r²SCAN+rVV10 run on Ba6Sn2O [#14] finished: calculated energy gap = 0.00 eV
HSE06 hybrid DFT run on NaInSe2 [#122] finished: calculated energy gap = 2.34 eV
an optimally tuned hybrid with spin-orbit coupling run on BiAl7Ge8O28 [#1] finished: calculated energy gap = 6.47 eV
DD-r²SCANH with spin-orbit coupling run on Cs2Ag2ZrTe4 [#21] finished: calculated energy gap = 2.41 eV
r2SCAN meta-GGA run on CoGa2Al [Cmcm] finished: calculated energy gap = 0.00 eV
DD-r²SCANH with spin-orbit coupling run on NaZnP [#194] finished: calculated energy gap = 2.25 eV
an optimally tuned hybrid with spin-orbit coupling run on BiSc3Nb4(PO4)8(SO4)4 [#1] finished: calculated energy gap = 5.53 eV
HSE06 hybrid DFT run on Mg2Mn2Ta2O9 [#165] finished: calculated energy gap = 4.11 eV
r2SCAN meta-GGA run on Fe4Al3Si [#123] finished: calculated energy gap = 0.00 eV
an optimally tuned hybrid with spin-orbit coupling run on Al31Ge16SbS16 [#3] finished: calculated energy gap = 1.38 eV
HSE06 hybrid DFT run on CdSb2 [#98] finished: calculated energy gap = 0.41 eV
DD-r²SCANH with spin-orbit coupling run on monoclinic germanium monoarsenide finished: calculated energy gap = 1.02 eV; vs experimental value: band gap = 0.8 eV (monoclinic layered, single crystal, 77 K, scanning tunnelling spectroscopy)
HSE06 hybrid DFT run on PdZn7Ge8As12P4 [#1] finished: calculated energy gap = 0.00 eV
HSE06 hybrid DFT run on Cu16Cd7GeSi8S32 [#8] finished: calculated energy gap = 2.32 eV
DD-r²SCANH with spin-orbit coupling run on BiSb3S6 [P21/m] finished: calculated energy gap = 1.26 eV
r2SCAN meta-GGA run on Zr3TaFe8 [#160] finished: calculated energy gap = 0.00 eV
HSE06 hybrid DFT run on thortveitite-type dicalcium diarsenate [#12] finished: calculated energy gap = 5.75 eV
evGW0 run on Cd2Si2AsP3 [#5] finished: calculated energy gap = 2.09 eV
HSE06 hybrid DFT run on Ag2CdGeS4 [Pna21] finished: calculated energy gap = 2.04 eV; vs experimental value: band gap = 2.32 eV (UV/vis/NIR diffuse reflectance)
r²SCAN+rVV10 run on chromic fluoride [#167] finished: calculated energy gap = 3.05 eV
HSE06 hybrid DFT run on pyrite-type CdS2 finished: calculated energy gap = 2.19 eV
HSE06 hybrid DFT run on Ca3Co(CN)3 [#176] finished: calculated energy gap = 1.67 eV
r2SCAN meta-GGA run on Y3GaO6 [Cmc21] finished: calculated energy gap = 4.42 eV; vs experimental value: band gap = 5.49 eV (powder, UV-visible absorption)
r²SCANh run on BiScO4 [#13] finished: calculated energy gap = 2.51 eV
G0W0 with spin-orbit coupling run on Sr16Nb7VO24N8 [#38] finished: calculated energy gap = 1.78 eV
HSE06 hybrid DFT run on Na2Pd3O4 [Immm] finished: calculated energy gap = 2.00 eV
HSE06 hybrid DFT run on TlBiO3 [#161] finished: calculated energy gap = 2.71 eV
HSE06 hybrid DFT run on Na3Sr3GaAs4 [#186] finished: calculated energy gap = 1.07 eV
HSE06 hybrid DFT run on Mg15SnB144N16 [#160] finished: calculated energy gap = 1.68 eV
HSE06 hybrid DFT run on KZn4Sb3O12 [#146] finished: calculated energy gap = 3.70 eV
r²SCAN+rVV10 run on TlCr3S5 [#12] finished: calculated energy gap = 0.80 eV
r²SCAN+U run on NdCu3Ga4O12 [#204] (remark: 4f levels left out) finished: calculated energy gap = 1.70 eV